Ba3Bi2 (Pnma, #62) was studied in r²SCAN+rVV10, where its volume equals 45 Å³ per atom. Ba3Zn3N4 (Pmmn, #59) was studied in r2SCAN meta-GGA, where its theoretical band gap equals 0.0 eV. Mg2CoO4 (Imma) was studied in r²SCAN+U, where its volume equals 10 Å³ per atom. CaCu5-type lanthanum pentanickel (double counting: fixed, bands: r2scan, kelvin: 600) was studied in r²SCAN+DMFT at 600 K with a fixed double counting, paramagnetic, where its paramagnet's gap by DMFT equals 0.0 eV and its paramagnet's largest lasting local moment along one axis by DMFT equals 0.20 μB. In experiments on LaNi5 (Haucke compound, P6/mmm), the band gap is 0 eV (a metal, no gap). Ti2TaS5 (P-3m1, #164) was studied in r²SCAN+rVV10, where its density equals 5.01 g/cm³, its energy above competing phases equals 7 meV/atom, its cohesive energy equals 5.70 eV/atom and its states at Fermi level equals 0.35 per eV per atom. TcMn2B (Pnma, #62) was studied in r2SCAN meta-GGA, where its net moment equals 0.0 μB per atom. Within r2SCAN meta-GGA, RuTaO4 (I41md) (remark: the magnetic order is undecided) is found to have a largest atomic moment of 0.59 μB, a magnetisation of 0.17 T and a lead of parallel spins over the best other order of 1 meV per magnetic atom. ZnGa6PbAs8 (F-43m, #216) was studied in HSE06 with spin-orbit coupling, where its band gap by HSE06 with spin-orbit coupling equals 0.00 eV and its inversion energy by HSE06 (negative if inverted) equals -0.18 eV. Within PET-MAD, harmonic, on a structure that the potential relaxed and DFT didn't, Zn4As2Se (P42/nmc, #137) is found to have a lowest optical phonon at Γ (negative if imaginary) by a learned potential of -37 cm⁻¹, a highest phonon at Γ without the LO shift by a learned potential of 252 cm⁻¹, a lowest phonon among the waves that double the cell (negative if imaginary) by a learned potential of -37 cm⁻¹, a most imaginary phonon (negative, or 0 if there is none) by a learned potential of -37 cm⁻¹ and a top of the phonon spectrum by a learned potential of 256 cm⁻¹. Within r2SCAN meta-GGA, Fe7Al (R-3m) is found to have a bulk modulus of 161 GPa. YCoGaTe5 (C2/m, #12) was studied in r²SCAN+rVV10, where its volume equals 28 Å³ per atom. Within r2SCAN meta-GGA, Lu2RuO6 (Pbca, #61) is found to have a largest atomic moment of 0.84 μB, a magnetisation of 0.00 T and a lead of parallel spins over the best other order of -20 meV per magnetic atom. Bi (elemental bismuth) (I4/mcm, #140) was studied in r²SCAN+rVV10, where its energy of formation equals 0.1 eV per atom. Within r²SCAN+rVV10, AuIn2Bi (P-3m1) is found to have an energy of formation of -0.2 eV per atom. rhombohedral FeF3 (R-3c) was studied in r²SCAN+U+rVV10, where its shear modulus equals 40 GPa and its Young's modulus equals 85.9 GPa. FeScGeSe5 (Cm) was studied in r²SCAN+rVV10, where its net moment equals 0.0 μB per atom. Hf3O5 (P21, #4) was studied in r2SCAN meta-GGA, where its volume equals 12 Å³ per atom. Within r2SCAN meta-GGA, CaAuGaO4 (Pna21) is found to have a density of 6.94 g/cm³, an energy above competing phases of 57 meV/atom and a cohesive energy of 4.61 eV/atom. Within r²SCAN+DMFT at 500 K with U = 5.4 eV, J = 0.68 eV and a fixed double counting, La2Fe2GaGe3 (P1, #1) (u: 5.4, j: 0.68, double counting: fixed, bands: r2scan, kelvin: 500) is found to have a magnetic ions' share of the states at the poorer edge of the gap by DMFT, taken as 0 if there is no gap or a wide band sets it of 0.00 %. Within HSE06+D3, Cu2SiO3(SeO3) (P-1, #2) is found to have a theoretical least direct gap of 3.47 eV and a density of 4.23 g/cm³. Within DFT (PBEsol), SrSn2As2 (R-3m, #166) is found to have a volume of 27 Å³ per atom. Experimentally, it has a volume of 27.27 Å³/atom (diffraction). The (01-12) surface of Ta3B (R-3c, #167) was studied in r2SCAN meta-GGA, where its work function equals 3.3 eV. Within r2SCAN meta-GGA, SrAlO2F (Pnma) is found to have a theoretical least direct gap of 5.36 eV. Within HSE06 hybrid DFT, CsBaSi2NH6F22 (P1, #1) is found to have a theoretical band gap of 6.9 eV.